[DFT-PBE] tetragonal MgMnO3 (#140): total magnetic moment per atom = 0.0 μB per atom
[PET-OMAD-S (machine-learned potential)] orthorhombic Ag7Au2Sn3 (#38): V/N = 19 Å^3/atom
[DFT-PBE] hexagonal Co5Y (#191), +2.25% biaxial strain in the (0001) plane: near-Fermi-level density of states (DOS, window half-width ≈ 0.2 eV) = 1.571 states/eV per atom, spin polarisation of the electronic states near the Fermi level = -78.55 %, largest atomic spin magnetic moment = 1.567 μB; vs expt.: unstrained Co5Y (CaCu5 type, P6/mmm): ordered moment = 1.72 μB (for Co, 3g site, neutron diffraction)
[DFT-PBEsol] YGa2N3 (Immm): bulk modulus = 190 GPa
[DFT-r2SCAN] cubic perovskite lead titanate (remark: without LO-TO splitting): highest Γ-point phonon frequency = 498 1/cm; vs expt.: PbTiO3 (tetragonal perovskite, P4mm): highest zone-centre phonon = 626.8 cm⁻¹ (ceramic, 300 K, unpolarised Raman)
[DFT-PBE] trigonal C2GeSn3 (#156), at 8 GPa: calculated energy band gap = 0.0 eV
[DFT-PBE] PtSTe (P-6m2) (remark: doubtful: it includes the strain energy of another functional's geometry): ΔHf = 0.1 eV per atom
[DFT-PBE] Hf2ZrTiO8 (Pmm2), -1.5% uniaxial strain along [100]: length of lattice vector a = 3.906 Å, lattice parameter b = 3.971 Å, cell length c = 10.51 Å, density = 6.357 g/cm3, mean nearest-neighbor separation = 2.020 Å, minimum first-shell distance around Hf = 2.027 Å